Calculated properties

[mBJ] Ba2AgSb (No. 225): calculated band-gap energy = 0.5 eV
[GGA-PBEsol] ordered Ta0.5Nb0.5N (No. 25) (remark: without LO-TO splitting): highest-frequency Γ mode without LO–TO splitting = 595 cm⁻¹
[LDA] Sc3As2S (No. 164), ε_biax = +3.6% in the (0001) plane: calculated band-gap energy = 0.0 eV
[r2SCAN0] CdSnF6 (Fm-3m): calculated Eg (direct) = 7.287 eV
[SCAN] AgCu (No. 221): calculated band-gap energy = 0.0 eV
[r2SCAN+rVV10] BS (No. 164): atomic volume = 14 Å^3/atom
[r²SCAN] Ti2Si (No. 140): phonon contribution to the basal-plane electrical resistivity at 300 K = 34.94 μΩ·cm, phonon contribution to the c-axis resistivity at 300 K = 17.66 μΩ·cm, electron-phonon coupling strength λ = 0.236, 300 K electron mean free path = 8.758 nm
[TPSS] ZrSb2 (No. 129): atomic volume = 24 Å^3/atom [observed: ZrSb2 (Pnnm): volume 24.13 Å³/atom (diffraction)]
[TM] Y2ScSi6 (No. 191) (remark: doubtful): density of states N(E) averaged over approximately EF ± 0.2 eV = 0.583 states/eV per atom
[r²SCAN] ordered ZnS0.25Se0.5Te0.25 (No. 115): volumetric mass density = 5.166 g cm⁻³, nearest-neighbor distance averaged over all atoms = 2.448 Å, lattice parameter a = 4.052 Å, c lattice constant = 11.34 Å, mean distance d_avg of the 4 nearest atoms from the Zn site = 2.475 Å
[r²SCAN] ordered RbSbS0.5Se1.5 (No. 1): ΔEf = -0.8 eV per atom
[r2SCAN+D3(BJ)] MoTaS2Se2 (No. 187) (remark: without LO-TO splitting): highest-frequency Γ mode without LO–TO splitting = 401 cm⁻¹
[sX-LDA] AgCN (P6mm): calculated band-gap energy = 3.1 eV
[GGA-PBEsol] La4Sn3PbO4 (I4mm) (remark: doubtful): density of states N(E) averaged over approximately EF ± 0.4 eV = 0.307 states/eV per atom
[GGA-PBEsol] Ag2PS4 (No. 121): density of states N(E) averaged over approximately EF ± 0.2 eV = 0.526 states/eV per atom, arithmetic mean of the Voigt and Reuss shear moduli = 5.94 GPa, aggregate Young's modulus Y (VRH) = 16.97 GPa, c11 = 55.14 GPa, c12 = 43.24 GPa, c13 = 38.31 GPa
[HSE] Ru5Rh (No. 189): atomic volume = 13 Å^3/atom